DFT results

Mn2SSe (space group P-6m2), +1% uniaxial strain along [1-100] by GGA-PBE -> net magnetic moment μ 0.00 μ_B/atom
diniobium pentoxide (space group Pmmn), -1.2% biaxial strain parallel to (001) by GGA-PBE -> lattice constant a 3.794 Å, b lattice parameter 12.85 Å, c-axis length 4.046 Å, crystal density 4.475 g/cm3, average nearest-neighbour interatomic distance 1.852 Å, minimum distance from O to its nearest neighbors 1.776 Å [expt.: unstrained Nb2O5 (phase not stated): density = 4.47 g/cm³ (given as specific gravity)]
TaScSr2O6 (space group P4/mmm) by SevenNet-0 (machine-learned potential) -> average volume per atom 13.7 Å3/atom
AlSe (space group C2/m) by r2SCAN+D3(BJ) -> directionally averaged hole effective mass (harmonic mean) 0.464 m_0
Sc2Li2Sn (space group P4/mbm) by PET-OMat-S (machine-learned potential) -> compression modulus 46 GPa
GeBiSbTe4 (space group R3m), -0.8% axial strain in the [1-100] direction by rev-vdW-DF2 -> ΔE vs. the undeformed cell 0.370 meV per atom, uniaxial stress σ (positive in tension) -0.382 GPa
GaTlSSe (space group P-6m2) by PET-OMAD-S+D3(BJ) (machine-learned potential) (remark: without LO-TO splitting) -> highest optical phonon frequency at Γ 292 cm^-1
GeSb2Se4, ultrathin sheet, ε_biax = +1.2% in plane by LDA (remark: doubtful) -> work function Φ 5.26 eV
Ti3Si3N8 (space group P-6) by GGA-PBE -> lowest zone-centre optic mode frequency (negative when imaginary) 125.2 cm^-1, orientationally averaged electronic relative permittivity ε_r,∞ 6.479, orientationally averaged refractive index in the long-wavelength limit 2.545, birefringence (n_e − n_o) 0.033
2H-copper aluminum dioxide by optB88-vdW (remark: without LO-TO splitting) -> highest optical phonon frequency at Γ 825 cm^-1 [expt.: CuAlO2 (rhombohedral delafossite, R-3m): highest zone-centre phonon = 767.2 cm⁻¹ (Raman spectroscopy)]
HgCaOS (space group P63mc), -1.6% biaxial strain parallel to (0001) by GGA-PBEsol -> ΔE vs. the undeformed cell 3.534 meV per atom, ⟨σ_∥⟩ (tension positive) -1.851 GPa
NiPtCo (space group P3m1), +1.5% uniaxial deformation along [11-20], cell otherwise fixed by SevenNet-l3i5 (machine-learned potential) -> ΔE vs. the undeformed cell 2.295 meV per atom, uniaxial stress σ (positive in tension) 3.792 GPa
ordered WSe1.5Te0.5 (space group P3m1) by HSE06@PBE -> calculated band-gap energy 1.26 eV
InGaAl2N4 (space group I-4), +2.4% uniaxial strain along [100] by LDA (remark: without LO-TO splitting) -> highest optical phonon frequency at Γ 714 cm^-1
ZrSc2SrO6 (space group P4/mmm) by r2SCAN+rVV10 -> calculated minimum direct energy gap 1.736 eV
CuAu-I ordered Ga0.5In0.5As, +1% biaxial strain parallel to (001) by PET-OMat-S (machine-learned potential) -> ΔE vs. the undeformed cell 1.325 meV per atom, ⟨σ_∥⟩ (tension positive) 0.786 GPa
TaSi2C3 (space group P3m1), +3% uniaxial deformation along [0001], cell otherwise fixed by GGA-PBE -> density of states N(E) averaged over approximately E_F ± 0.2 eV 0.412 states/eV per atom
Sn3TiS2Se6 (space group P3m1) by PBE+D3(BJ) -> heat of formation -0.57 eV per atom
AlGaAsSb (space group R3m), under an applied pressure of 3 GPa by GGA-PBE -> lattice constant a 4.155 Å, c-axis length 20.43 Å, crystal density 4.785 g/cm3, average nearest-neighbour interatomic distance 2.508 Å, minimum distance from Al to its nearest neighbors 2.506 Å, maximum distance from Al to its first-shell neighbors 2.646 Å
Pb5S2Se2Te (space group I-4m2), under an applied pressure of 1 GPa by GGA-PBE (remark: doubtful: the gap is so narrow that the bands may be crossed or inverted) -> calculated minimum direct energy gap 0.381 eV
alpha-GeTe (space group R3m), +1.6% biaxial strain in the (11-20) plane, other dimensions held by r²SCAN -> calculated minimum direct energy gap 0.909 eV
WC-type NbN (space group P-6m2), -1.6% biaxial strain in the (10-10) plane by LDA -> density of states N(E) averaged over approximately E_F ± 0.2 eV 0.126 states/eV per atom
cubic perovskite potassium metaniobate by MS2 -> heat of formation -2.55 eV per atom [expt.: KNbO3 (orthorhombic perovskite, Amm2): formation enthalpy = -1336 kJ/mol (powder, 298 K, oxide melt solution calorimetry with thermochemical cycle)]
YGaO3 (space group R-3), R-3 order with 71% unlike pairs by r²SCAN -> average volume per atom 11.9 Å3/atom
orthorhombic NiMnGe (space group Pnma), +1.2% axial strain in the [010] direction by GGA-PBE -> density of states N(E) averaged over approximately E_F ± 0.4 eV 0.511 states/eV per atom, spin polarization near the Fermi level -31.71 %, maximum spin magnetic moment on a single atom 2.996 μ_B, ΔE vs. the undeformed cell 0.464 meV per atom
C15 W2Zr, +1.5% biaxial strain parallel to (001) by r²SCAN -> average volume per atom 18.6 Å3/atom [expt.: unstrained W2Zr (Fd-3m): volume = 18.51 Å³/atom (diffraction)]
rock-salt CdS (space group Fm-3m) by HSEsol -> calculated band-gap energy 1.08 eV [expt.: CdS (greenockite, P63mc): band gap = 2.4 eV]
AuCoC2Se2 (space group Pc), (001) in-plane biaxial strain of -1.5%, no out-of-plane cell relaxation by PET-OMat-S (machine-learned potential) -> ΔE vs. the undeformed cell 5.783 meV per atom, ⟨σ_∥⟩ (tension positive) -4.849 GPa
TaW2MoTe8 (space group Pmm2) by optB88-vdW -> density of states N(E) averaged over approximately E_F ± 0.4 eV 0.412 states/eV per atom
Pd9PtFe2 (space group P4/mmm) by LDA -> net magnetic moment μ 0.75 μ_B/atom
GaNi12Ti3 (space group P-6m2) by GGA-PBE -> heat of formation -0.43 eV per atom
NiScAs (space group F-43m) by r²SCAN -> directionally averaged hole effective mass (harmonic mean) 0.272 m_0